DFT results

With GGA-PBEsol, we obtain for Hf4CN3 (Cmmm, #65) an a-axis length of 6.393 Å, a b-axis lattice constant of 9.036 Å, a length of lattice vector c of 3.199 Å, a density ρ of 13.80 g/cm^3, an average distance from each atom to its closest neighbor of 2.252 Å and a shortest Hf–neighbor distance in the first coordination shell of 2.242 Å.

Calculations on Heusler LiPd2Ge with GGA-PBE yield an a-axis length of 6.078 Å, a density ρ of 8.648 g/cm^3 and an average distance from each atom to its closest neighbor of 2.632 Å. In experiments on LiPd2Ge (Fm-3m), a = 6.008 Å (Heusler L21, 300 K, powder XRD).

Calculations on NbCo6Ge3Si3 (P6mm) with GGA-PBEsol yield an a-axis length of 4.885 Å, a length of lattice vector c of 7.547 Å, a density ρ of 7.970 g/cm^3 and an average distance from each atom to its closest neighbor of 2.359 Å.

With GGA-PBE, we obtain for ErS (Fm-3m, #225) (remark: not the ground state) an a-axis length of 5.570 Å, a density ρ of 7.662 g/cm^3, an average distance from each atom to its closest neighbor of 2.785 Å and a minimum nearest-neighbour distance for Er of 2.785 Å. In experiments on ErS (Fm-3m), a = 5.424 Å and the density is 8.38 g/cm³.